According to r2SCAN, hexagonal TiLi2 (space group P6/mmm, hexagonal) (fixed TiAg2 cell) has a mean distance to the closest neighbouring atom of 2.694 angstrom and an average nearest-neighbor distance at the 11-coordinate Li site of 2.867 angstrom.

According to PET-MAD-S 1.6 (machine-learned potential), orthorhombic GaBAsSb (space group Pmm2, orthorhombic) (remark: without LO-TO splitting) has a top zone-centre optical mode of 573 cm-1.

At the r2SCAN level, orthorhombic Ba2SnO4 (space group Pbam, orthorhombic) shows a mean atomic volume of 16.9 A^3/atom. As measured, Ba2SnO4 (I4/mmm) has a volume of 16.17 Å³/atom (diffraction).

According to SevenNet-l3i5 (machine-learned potential), CsScSe2 (space group R-3m) has a lowest zone-center optical phonon frequency (negative if imaginary) of 53.25 cm-1.

At the r2SCAN level, rhombohedral Pb3MgSnTe5 (space group R3m, rhombohedral) shows a Debye temperature from elastic wave velocities of 191.3 K.

According to rVV10, monoclinic Ag3Sc2InSe6 (space group C2/m, monoclinic) (remark: doubtful: it includes the strain energy of another functional's geometry) has a ΔE_f of -0.73 eV atom⁻¹.

According to PBEsol, orthorhombic MgScPt (space group Cmcm, orthorhombic) (-1.5% biaxial strain parallel to (001)) has a mean atomic volume of 18.0 A^3/atom.

According to PBEsol, L10 MnAl (uniaxial [100] strain of -1%) has a mean density of states in a window of roughly ±0.2 eV centred on E_F of 0.535 states/eV per atom, an average electron speed at the Fermi level of 4.699 10⁵ m/s, a spin polarisation of the electronic states near the Fermi level of -37.19 %, a maximum local spin moment of 2.320 μ_B, an E(ε) − E(0) of 0.810 meV per atom and a longitudinal stress in uniaxial tension (+) or compression (−) of -2.169 GPa. When unstrained MnAl (τ, P4/mmm) is measured, the ordered moment is 1.94 μB (for Mn).

At the HSE06 level, trigonal Ga3AlPAs3 (space group P3m1, trigonal) (+1% biaxial strain parallel to (0001)) shows a lowest zone-center optical phonon frequency (negative if imaginary) of 53.30 cm-1.

At the HSE06 level, orthorhombic In3GaAs3Sb (space group Pmm2, orthorhombic) (fixed In3GaP3Sb cell) shows a theoretical electronic band gap of 0.51 eV.

At the LDA level, cubic Ca3GaO (space group Pm-3m, cubic) (+0.8% biaxial strain parallel to (001)) shows a mean density of states in a window of roughly ±0.2 eV centred on E_F of 0.775 states/eV per atom.

According to r2SCAN, hexagonal Y3NiIn2Al3 (space group P-62m, hexagonal) has a ΔE_f of -0.62 eV atom⁻¹.